DFT results

Compound	Symmetry	Case	Theory	Remark	Result	experimental value
Cr3Si-type Mo$_3$Pt	-	-	DFT (PBEsol)	doubtful: it includes the strain energy of another functional's geometry	heat of formation -0.11 eV/atom	-
PdAu$_3$Cu	#156	-	DFT (r2SCAN)	-	DOS near E$_F$ (about ±0.2 eV) 0.318 states/eV per atom	-
berthierite (FeSb$_2$S$_4$)	-	uniaxially strained by -0.8% along [100]	PET-OMat-S (machine-learned potential)	-	V/N 20.3 Å^3/atom	unstrained FeSb2S4 (Pnma): volume 21.65 Å³/atom (diffraction)
SbSc$_3$O$_6$	#146	-	SevenNet-l3i5+D3(BJ) (machine-learned potential)	-	bulk modulus 121 GPa	-
YAu$_2$	#139	using the ScAu$_2$ cell parameters	DFT (r2SCAN)	-	DOS near E$_F$ (about ±0.2 eV) 0.315 states/eV per atom; mean carrier speed at the Fermi energy 7.256 10⁵ m/s	-
Ba$_2$HgFeS$_4$	#123	+1% (110) biaxial strain, out-of-plane dimension fixed	DFT (PBE)	doubtful: it includes the strain energy of another functional's geometry	energy relative to the unstrained structure -10.05 meV atom⁻¹	-
HfZrO$_4$	#166	using the HfTiO$_4$ cell parameters	DFT (r2SCAN)	-	electron effective mass 0.82 mₑ	-
tetragonal La₂ScRuO₆	P4/mmm	at 3 GPa	DFT (PBEsol)	-	V/N 12.3 Å^3/atom	-
HfS2	-	sheet, -1% uniaxial strain along a shortest lattice vector	DFT (PBEsol)	-	electron affinity (EA) 5.29 eV	-
ScGa$_4$Al$_3$N$_8$	#6	uniaxially strained by -3% along [100]	DFT (PBEsol)	-	electron effective mass 0.25 mₑ	-
Li$_2$TaVO$_6$	#83	-	DFT (PBE)	doubtful	harmonic average of the effective mass of holes over crystal directions 1.880 mₑ	-
TlCuAl$_2$O$_4$	#187	-	HSE06+D3(BJ)-ATM	-	total magnetic moment per atom 0.01 μB per atom	-